Formula  Space group  System  Functional  Remark  Result  experimental value
tetragonal Mg$_{3}$Zr$_{4}$  I4/mmm  (101) slab, slab thickness = 9.1 Å  DFT-PBEsol  -  work function 3.48 eV  -
Ti5Nb5Mo2  C2/m  neutral Ti vacancy (next to 6 Mo, 6 Nb and 2 Ti), 36-atom cell  DFT-HSE06  -  density of states N(E) averaged over approximately E$_{F}$ ± 0.4 eV 1.046 states/eV per atom  -
monoclinic tribarium tungstate  C2/m  hydrogen substituting for oxygen (3-fold site), 1/24 substitution  DFT-HSE06  doubtful: it includes the strain energy of another functional's geometry  ΔE$_{sub}$ 4.80 eV  -
tetragonal TaRu$_{3}$Ni$_{3}$Al$_{5}$  P4mm  -  DFT-r2SCAN  -  density of states N(E) averaged over approximately E$_{F}$ ± 0.4 eV 0.491 states/eV per atom  -
monoclinic Ti$_{8}$C$_{2}$N$_{3}$  C2/m  (110) slab, slab thickness = 15.3 Å  vdW-DF3-opt1  -  density of states N(E) averaged over approximately E$_{F}$ ± 0.2 eV 0.750 states/eV per atom  -
Ni4AuS8  F-43m  Fe substituting for Au, 1 in 4  DFT-r2SCAN  -  ΔE$_{sub}$ -1.05 eV  -
orthorhombic Sc$_{4}$CdAg  Cmmm  -  r²SCAN-L  doubtful: it includes the strain energy of another functional's geometry  Sc$_{2}$Cd–Sc$_{2}$Ag mixing energy (I4/mmm endmembers as reference) 9.934 meV/atom  -
orthorhombic Mo$_{3}$Rh$_{5}$  Amm2  neutral molybdenum vacancy (site 2 of 3), periodic cell with 32 atoms  HISS  -  density of states N(E) averaged over approximately E$_{F}$ ± 0.4 eV 0.494 states/eV per atom  -
BaCuGa3  I4mm  (100) surface, 8.8 Å film  DFT-r2SCAN  -  work function 3.35 eV  -
orthorhombic Ba$_{3}$CaMg  Cmcm  (010) slab, slab thickness = 12.1 Å  HISS  -  work function 2.36 eV  -
Fe3Ge  Fm-3m  -  DFT (LDA)  -  net magnetization 1.29 μB per atom  saturation moment per atom = 1.323 μB (saturation magnetisation)
tetragonal Y$_{4}$RuCu$_{3}$  P4/mmm  (110) slab, slab thickness = 9.6 Å  DFT (LDA)  doubtful: it includes the strain energy of another functional's geometry  γ$_{surf}$ 1.52 J/m²  -